Calculated properties

[DFT (PBEsol)] tetragonal intermetallic Pt3Mg in I4/mmm (remark: without LO-TO splitting): maximum zone-center phonon frequency (no LO-TO splitting) = 287 cm-1
[SevenNet-l3i5 (machine-learned potential)] rhombohedral intermetallic PtCo3Ga4 in R3 (remark: without LO-TO splitting): maximum zone-center phonon frequency (no LO-TO splitting) = 259 cm-1
[DFT (PBEsol)] hexagonal CuCNS in P6_3mc, -1.6% uniaxial strain along [1-100] (remark: without LO-TO splitting): maximum zone-center phonon frequency (no LO-TO splitting) = 2197 cm-1; vs experiment: unstrained CuCNS (3-layer polytype, R3m): highest zone-centre phonon = 2173 cm⁻¹ (powder, Raman)
[DFT (PBEsol)] α-Li3Sb, +3.6% biaxial strain in the (0001) plane (remark: without LO-TO splitting): maximum zone-center phonon frequency (no LO-TO splitting) = 425 cm-1